formula, symmetry, system, functional, remark, result, experimental value
WMoN2, P-3m1, at 8 GPa, PBE, -, mean density of states in a window of roughly ±0.2 eV centred on E_F 0.437 states/eV per atom; Fermi velocity averaged over the Fermi surface 7.428 10⁵ m/s, -
AlB2P2Sb, P3m1, at 2.5 GPa, PBE, -, relative volume variation -2.335 %, -
BaMgTe2O7, Ama2, +1.5% uniaxial strain along [100], r2SCAN, -, lattice constant a 5.656 Å; b-axis lattice constant 15.14 Å; unit-cell parameter c 7.292 Å; density ρ 5.624 g/cc; ⟨d_NN⟩ 1.994 Å; minimum first-shell distance around O 1.856 Å, "BaMgTe2O7 (Ama2): a = 5.558, b = 15.215, c = 7.307 Å (296 K, diffraction, on the paper's own axes)"
InLuO3, P3m1, -, PBE, -, static relative permittivity 28, -
Hf3VO8, Amm2, -, MACE-MPA-0 (machine-learned potential), without LO-TO splitting, top zone-centre optical mode 697 cm-1, -
Ga6Se7, P21/m, -, PBEsol, -, formation enthalpy -0.4 eV per atom, -
Ge2Si3, R3m, +3% biaxial strain in the (0001) plane, PBEsol, -, unit-cell parameter c 47.25 Å; density ρ 3.453 g/cc; ⟨d_NN⟩ 2.394 Å; minimum first-shell distance around Ge 2.404 Å; longest Ge bond length in the first coordination shell 2.462 Å; ε_⊥ (normal to the (0001) plane) -1.152 %, -
MgZnO2, Pmn21, -3% uniaxial strain along [010], revPBE+D3, -, mean atomic volume 12 Å^3/atom, -
Ti4Si3Ge, Fmmm, -, LAK, -, mean density of states in a window of roughly ±0.2 eV centred on E_F 0.547 states/eV per atom, -
delta′-dititanium nitride, -, -1.5% biaxial strain in the (001) plane, GFN1-xTB (tight binding), -, mean atomic volume 12 Å^3/atom, unstrained Ti2N (I41/amd): volume = 12.58 Å³/atom (diffraction)
V3SbO6, R3, -, PBE+U, -, lattice constant a 5.274 Å; unit-cell parameter c 14.52 Å, -
CdSnS2, P-6m2, -, r2SCAN+rVV10, -, mean atomic volume 31 Å^3/atom, -
Ge3BrI5, P3m1, -, optB88-vdW, -, modulus of rigidity (Hill average) 8.60 GPa; isotropic Young's modulus in the Voigt–Reuss–Hill (VRH) scheme 22.20 GPa; elastic tensor component C11 38.34 GPa; elastic tensor component C12 12.85 GPa; elastic tensor component C13 9.39 GPa, -
4H-carbon, -, -, rev-vdW-DF2, -, mean atomic volume 6 Å^3/atom, "C (Fd-3m): volume = 5.67 Å³/atom (303 K, diffraction)"
Na2TaBiO6, P4/mmm, -, MACE-MPA-0 (machine-learned potential), -, formation enthalpy -2.0 eV per atom, -
ZrTi3N4, C2/m, +1.5% uniaxial strain along [001], LDA, -, mean density of states in a window of roughly ±0.2 eV centred on E_F 0.390 states/eV per atom; energy relative to the unstrained structure 2.470 meV atom⁻¹; uniaxial normal stress (compression negative) 5.857 GPa, -
CoCuAl2, P4/mmm, -, PBE, -, density ρ 5.878 g/cc; ⟨d_NN⟩ 2.503 Å; lattice constant a 2.878 Å; unit-cell parameter c 6.018 Å; mean Cu-site bond distance (CN = 8) 2.590 Å, -
B1 strontium selenide, -, -, PBE, -, mean atomic volume 31 Å^3/atom, volume = 30.23 Å³/atom (diffraction)
HfZrSe4, Cmmm, at 4 GPa, AM05, -, mean atomic volume 24 Å^3/atom, -
Sn3Ge5, Pmm2, -, r2SCAN, -, calculated electronic band gap 0.0 eV, -
ZrMoTe4, P2/m, -, LDA, doubtful: it includes the strain energy of another functional's geometry, formation enthalpy -0.4 eV per atom, -
Pd3P, I-4, -, PBE, -, calculated electronic band gap 0.0 eV, "Pd3P (Fe3C type, oP16, Pnma): band gap = 0 eV (a metal, no gap)"
Ga3AlSbPAs2, Pm, "+1.5% biaxial strain in the (001) plane, other dimensions held", PBEsol, doubtful, CBM effective mass 0.04 m₀, -
Cs5RbI6, P-3m1, -, LDA, doubtful: it includes the strain energy of another functional's geometry, formation enthalpy -1.8 eV per atom, -
zinc metastannate (ZnSnO3), R-3, on the lattice of ZnGeO3, HSE06@PBE, -, calculated lowest direct bandgap 4.217 eV, "unstrained ZnSnO3 (R-3): optical gap = 3.7 eV (at an unstated temperature, by optical absorption)"
Na3As, Fm-3m, -1.5% uniaxial strain along [110], GW (G0W0 from PBE), -, calculated lowest direct bandgap 0.725 eV, -
PbAlS2F, P4/mmm, -, LDA, -, formation enthalpy -1.6 eV per atom, -
Bi3SbSeTe5, Cm, -, PBE+D3(BJ), -, formation enthalpy -0.2 eV per atom, -
GaAlN2, P3m1, -, optB88-vdW, -, frequency of the lowest Γ-point optical mode (negative values denote imaginary frequencies) 184.5 cm-1, -
Ge3S5Se, P3m1, -, PBE+D3(BJ), -, formation enthalpy -0.3 eV per atom, -
FeOCl-type zirconium nitride bromide, -, -, LDA (VWN), -, directionally averaged hole effective mass (harmonic mean) 0.681 m₀, -
WMo3N4, C2/m, -, r2SCAN, -, formation enthalpy -0.4 eV per atom, -